First-principles data

Within DFT (PBE), hcp In (space group #194) is found to have a mass density of 6.870 g/cm^3, a mean nearest-neighbour distance of 3.367 Å, a unit-cell edge length a of 3.367 Å, a lattice parameter c of 5.653 Å and an avg. NN distance at the In site (12 neighbors) of 3.399 Å. In experiments on In (face-centred tetragonal, I4/mmm), the density is 7.3 g/cm³ (293 K).
InOCl (space group #70) was studied in r2SCAN+D3(BJ)-ATM (remark: doubtful: the gap is so narrow that the bands may be inverted), where its conduction-band effective mass equals 0.13 m0.
Within DFT (PBEsol), Co₈Nb₃Ta (space group #156) (spins alternating (11-20) planes) is found to have a D(E) averaged from about 0.4 eV below to about 0.4 eV above EF of 1.455 states/eV per atom, a degree of spin polarisation around EF of -4.89 %, a maximum local spin moment of 0.402 μ_B and an energy relative to the ferromagnetically initialized state of 0.02 meV per Co atom.
ZrGeSi₄N₈ (space group #6) was studied in GFN1-xTB (tight binding) (remark: doubtful: the cell is unstable against strain in DFT), where its incompressibility equals 126 GPa.
Pt₃SSe₅ (space group #156) (-1% uniaxial strain along [11-20]) was studied in rev-vdW-DF2, where its D(E) averaged from about 0.2 eV below to about 0.2 eV above EF equals 0.159 states/eV per atom, its strain-induced change in total energy equals 0.717 meV atom⁻¹ and its applied uniaxial stress (σ > 0 for tension) equals -1.194 GPa.
InScN₂ (space group #115) was studied in PW91, where its conduction-band effective mass equals 0.27 m0.
Within DFT (PBE), NbLi₂PO₆ (space group #146) is found to have a volume per atom of 9.8 Å3/atom.
Within LDA (VWN), TiSnSr₂O₆ (space group #87) is found to have a calculated band gap Eg of 3.02 eV.
Within DFT (PBE), AlInN₂ (space group #187) (at 16 GPa) is found to have a calculated minimum direct band gap of 1.800 eV. In the lab, Al0.5In0.5N (alloy, wurtzite, P63mc) shows an optical gap of 2.56 eV (film, sputtered on sapphire, degenerate n-type 10^20-10^21 cm-3, Burstein-Moss shifted).
HfTeF₂ (space group #123) was studied in PET-MAD-S 1.6 (machine-learned potential), where its ΔHf equals -2.67 eV per atom.
SnPb₄S₃Se₂ (space group #107) (-0.5% uniaxial strain along [100]) was studied in DFT (PBEsol), where its strain-induced change in total energy equals 0.133 meV atom⁻¹ and its applied uniaxial stress (σ > 0 for tension) equals -0.300 GPa.
Within PET-OMat-S (machine-learned potential), VCoO₄ (space group #65) (remark: without LO-TO splitting) is found to have a highest-frequency Γ mode without LO–TO splitting of 684 cm-1.
WMoB4 (space group P-3m1) (P-3m1 order with 0% unlike pairs) was studied in MACE-MPA-0 (machine-learned potential), where its incompressibility equals 331 GPa.
Ni₂V₄B (space group #227) was studied in DFT (PBE), where its ΔHf equals -0.18 eV per atom.
Within PET-OMat-S (machine-learned potential), RuBC (space group #186) is found to have a stiffness matrix element C44 of 8.38 GPa and a Poisson's ratio (Hill) of 0.382.
Au₅K (space group #191) was studied in DFT (PBEsol), where its mass density equals 13.65 g/cm^3, its mean nearest-neighbour distance equals 2.855 Å, its unit-cell edge length a equals 5.674 Å, its lattice parameter c equals 4.469 Å and its avg. NN distance at the K site (18 neighbors) equals 3.499 Å. Experimentally, it has a = 5.663, c = 4.483 Å (diffraction).
Within PET-OMAD-S (machine-learned potential), NiPtTe₂ (space group #160) (-0.8% biaxial strain in the (0001) plane) is found to have a strain-induced change in total energy of 1.168 meV atom⁻¹ and a direction-averaged in-plane stress σip (positive for tension) of -1.157 GPa.
Within revPBE, AlScIn₂O₄ (space group #164) (remark: doubtful) is found to have a Voigt–Reuss–Hill shear modulus of 59.06 GPa, a polycrystalline Young's modulus (Hill) of 151.3 GPa, a stiffness matrix element C11 of 207.9 GPa, a stiffness matrix element C12 of 78.72 GPa, a stiffness matrix element C13 of 35.67 GPa and a stiffness matrix element C33 of 329.4 GPa.
IrPtNiAl3 (space group P4mm) was studied in DFT-LDA, where its calculated band gap Eg equals 0.00 eV.
Within DFT-LDA, 4H-SiC (space group #186) (+2% biaxial strain in the (0001) plane) is found to have a calculated band gap Eg of 2.14 eV. Measurements on unstrained SiC (4H polytype, P63mc) find a band gap of 3.26 eV.
Within DFT (PBEsol), FeLiPO₄ (space group #82) (spins ferromagnetic) is found to have a volume per atom of 11.9 Å3/atom. Experimentally, FeLiPO4 (Pnma) has a volume of 10.39 Å³/atom (293 K, diffraction).
FeSi-type AlPt was studied in PET-OMAD-S (machine-learned potential), where its lowest ω_opt(Γ) (< 0 if imaginary) equals 89.63 cm-1.
Within DFT (PBE), NbRuSr₂O₆ (space group #87) (-1.5% biaxial strain in the (001) plane, other dimensions held) is found to have a magnetization M of 0.10 μ_B/atom.
Hf2ZrSiO8 (space group Cm) (at 10 GPa) was studied in DFT (PBE), where its calculated band gap Eg equals 3.55 eV.
Within r2SCAN meta-GGA, BaCu₂GeO₄ (space group #164) is found to have a magnetization M of 0.08 μ_B/atom.
NiPd₂Co (space group #8) was studied in DFT (PBE), where its magnetization M equals 0.80 μ_B/atom.
NaCl-type HfC (-0.5% biaxial strain in the (110) plane) was studied in optB88-vdW, where its D(E) averaged from about 0.2 eV below to about 0.2 eV above EF equals 0.140 states/eV per atom, its strain-induced change in total energy equals 1.040 meV atom⁻¹ and its direction-averaged in-plane stress σip (positive for tension) equals -2.927 GPa.
Ga₃InP₄ (space group #115) was studied in DFT (PBEsol), where its calculated minimum direct band gap equals 1.290 eV.
Within DFT (PBE), CdZnO2 (space group Cm) (-0.5% uniaxial strain along [010]) is found to have a strain-induced change in total energy of 0.104 meV atom⁻¹ and an applied uniaxial stress (σ > 0 for tension) of -0.402 GPa.
Within DFT (PBEsol), Ga₂FeTe₄ (space group #111) (+3% biaxial strain in the (001) plane) (remark: not the ground state) is found to have a unit-cell edge length a of 6.026 Å, a lattice parameter c of 5.762 Å, a mass density of 5.600 g/cm^3, a mean nearest-neighbour distance of 2.592 Å, a shortest Fe nearest-neighbour distance of 2.561 Å and a largest Fe–ligand distance in the first coordination shell of 2.561 Å.
Within DFT (PBEsol), cubic perovskite TiCaO₃ is found to have a conduction-band effective mass of 0.53 m0.
2H-WSSe was studied in DFT-LDA, where its conduction-band effective mass equals 0.46 m0.